NiAl (R-3m) (+1.6% biaxial strain in the (0001) plane, other dimensions held) was studied in LDA, where its minimum optical phonon frequency ω_min at the Γ point (imaginary modes negative) equals 199.8 cm-1. BeSO4 (I-4) (-2% uniaxial strain along [110]) was studied in HSE06+D3(BJ), where its theoretical energy gap equals 9.07 eV. Ba2LaSbO6 (R-3) (+1% biaxial strain in the (0001) plane) was studied in GGA-PBE, where its unit-cell parameter a equals 6.247 Å, its c equals 14.81 Å, its calculated density equals 6.281 g/cm3, its mean nearest-neighbour distance equals 2.223 Å, its distance from barium to the closest atom in its first coordination shell equals 2.797 Å and its d_max from Ba to its first coordination shell equals 2.797 Å. Within GGA-PBEsol, Na2CaZnF6 (P4/mmm) is found to have a ΔHf of -2.84 eV atom⁻¹. GeSi5N8 (Pm) was studied in GLLB-SC, where its orientationally averaged effective hole mass (harmonic average) equals 1.172 mₑ. LaPbAlNbO6 (P4/nmm) was studied in r2SCAN+rVV10, where its volume per atom equals 12.1 Å3/atom. A two-dimensional (2D) nanosheet of ScGe2SbSe5 (+1.5% biaxial strain in its plane) was studied in GGA-PBEsol, where its mean nearest-neighbour distance equals 2.744 Å, its vertical height h between the lowest and highest atoms equals 12.79 Å, its distance from selenium to the closest atom in its first coordination shell equals 2.616 Å and its d_max from Se to its first coordination shell equals 2.983 Å. Within GGA-PBE, Rb2AgInCl6 double perovskite (on the lattice of Cs2AgInCl6) is found to have a theoretical energy gap of 0.90 eV. Within SevenNet-l3i5+D3(BJ) (machine-learned potential), Ba2GaTaO6 (Fm-3m) (remark: without LO-TO splitting) is found to have a maximum zone-center phonon frequency (no LO-TO splitting) of 758 cm-1. PdSnSb2 (R3m) (on the lattice of NiSnSb2) was studied in LDA, where its mean density of states in a window of roughly ±0.2 eV centred on EF equals 0.467 states/eV per atom and its ⟨vF⟩ equals 7.351 10⁵ m/s. Hg2CrGe2 (Imm2) was studied in GGA-PBEsol, where its theoretical energy gap equals 0.00 eV. NbW2Si6 (C222) was studied in GGA-PBE, where its calculated density equals 8.332 g/cm3, its mean nearest-neighbour distance equals 2.560 Å, its unit-cell parameter a equals 4.710 Å, its unit-cell edge length b equals 8.100 Å, its c equals 6.573 Å and its ⟨dNN⟩ (W site, 10-fold coordination) equals 2.659 Å. Within GGA-PBE, SnGe3SSe3 (Pmm2) (at 8 GPa) is found to have a theoretical energy gap of 0.00 eV. In the lab, Sn (Fd-3m) shows a bulk modulus of 43 GPa (diamond cubic (alpha)). gray tin (Sn) was studied in LDA, where its bulk modulus B0 equals 46 GPa. Within r²SCAN, NbCo5O8 (R-3m) is found to have a magnetic moment of 0.15 μB/atom. In2AlP3 (Imm2) was studied in GGA-PBEsol (remark: doubtful), where its one-third of the trace of the high-frequency dielectric tensor equals 10.05 and its long-wavelength index of refraction (isotropic average) equals 3.170. Within MS2, Sn3Ge5 (Pm) is found to have a ΔHf of 0.09 eV atom⁻¹. Measurements on MnF2 (P42/mnm) find a band gap of 9.0 eV (rutile). rutile MnF2 (P42/mnm) was studied in AM05 (remark: not the ground state), where its theoretical energy gap equals 1.37 eV. Within GGA-PBE, a two-dimensional (2D) nanosheet of GeYSbTe4 (remark: doubtful) is found to have an ionization potential of 3.65 eV. Within RPBE, NaLaTi2O6 (I-42m) (remark: doubtful) is found to have a conduction-band effective mass of 0.75 mₑ. In2Ge2O5 (P-3m1) was studied in rVV10, where its volume per atom equals 14.0 Å3/atom. Within LAK, Ba2WTeO8 (I-4) (remark: doubtful) is found to have an orientationally averaged effective hole mass (harmonic average) of 3.803 mₑ. Within GGA-PBE, WMoCuAl5 (P4/mmm) (+3% biaxial strain in the (110) plane, other dimensions held) is found to have a theoretical energy gap of 0.00 eV. Cr7Ru6C8 (P6/m) was studied in GGA-PBE, where its largest local spin magnetic moment μ_spin equals 3.690 μ_B.